First-principles data

Crystal  Space group  System  Method  Remark  Result  experiment
orthorhombic MgO4Se  Cmcm, no. 63  -  DFT (PBEsol)  -  crystallographic density Dx 3.800 g/cm^3; ⟨dNN⟩ 1.719 Å; unit-cell edge length a 5.444 Å; cell parameter along the b axis 8.224 Å; lattice parameter c 6.531 Å; average of the 4 shortest interatomic distances from the Se site 1.663 Å  -
2H-Se2W  P63/mmc, no. 194  -  PET-OMAD-S+D3(BJ) (machine-learned potential)  -  mean atomic volume 19 Å3/atom  volume = 20.15 Å³/atom (diffraction)
orthorhombic BaO6SnTi2  Amm2, no. 38  -  GW (G₀W₀@PBE)  -  calculated VBM–CBM gap 3.0 eV  -
monoclinic Al4GaSb5  Cm, no. 8  -2.4% biaxial strain in the (100) plane  DFT (PBE)  -  hole eff. mass (directional harmonic avg.) 0.147 m0; energy difference ΔE with respect to the unstrained lattice 11.25 meV per atom; mean biaxial stress (tension positive) -2.539 GPa  -
tetragonal MoO12W3  P4/mmm, no. 123  +2.4% biaxial strain in the (110) plane, other dimensions held  DFT (PBEsol)  -  calculated VBM–CBM gap 0.1 eV  -
Si  -  -  GFN1-xTB (tight binding)  -  mean atomic volume 22 Å3/atom  volume = 20.02 Å³/atom (298 K, diffraction)
orthorhombic Br2CsIPb  Pmmm, no. 47  -  DFT (PBE)  -  hole eff. mass (directional harmonic avg.) 0.816 m0  -
alpha-N4Si3  -  +3% biaxial strain in the (11-20) plane  GFN1-xTB (tight binding)  -  calculated VBM–CBM gap 4.6 eV  unstrained N4Si3 (P31c): optical gap = 5.6 eV (powder, diffuse reflectance edge)
GaB2N2P  P3m1  -  r2SCAN meta-GGA  -  calculated VBM–CBM gap 1.0 eV  -
trigonal AlAsPTl  P3m1, no. 156  -  PET-MAD-S 1.6+D3(BJ) (machine-learned potential)  -  VRH shear modulus G 28.65 GPa; aggregate Young's modulus Y (VRH) 74.95 GPa; C11 105.0 GPa; C12 50.46 GPa; C13 35.25 GPa; C33 134.4 GPa  -
alpha-Ge3N4  -  -  BLYP  -  effective mass of electrons 0.25 m0  -
hexagonal WSi2  P6222  -  DFT (PBEsol)  -  C44 144.4 GPa; polycrystalline Poisson's ratio ν (Hill average) 0.227; longitudinal wave velocity of the polycrystalline aggregate 6.684 km s⁻¹; polycrystalline transverse sound velocity 3.973 km s⁻¹; Debye characteristic temperature from elastic data 552.0 K  WSi2 (I4/mmm): Poisson's ratio = 0.15 (single crystal, ultrasonic pulse echo at room temperature), Debye temperature = 625 K (single crystal, from elastic constants, from pulse-echo elastic constants at room temperature)
tetragonal BiInLa  I41md, no. 109  -  DFT (PBE)  -  density of states within about 0.2 eV of the Fermi energy 0.539 states/eV per atom  -
HfSe2Te2Zr  -  free-standing 2D crystal, +1.5% biaxial strain in its plane  DFT (PBEsol)  doubtful  density of states within about 0.2 eV of the Fermi energy 0.182 states/eV per atom  -
monoclinic N8Si3Zr3  Pm, no. 6  -  DFT (PBE)  -  mean atomic volume 14 Å3/atom  -
orthorhombic BrNdO  Cmme, no. 67  -  PBE0  -  calculated VBM–CBM gap 5.3 eV  -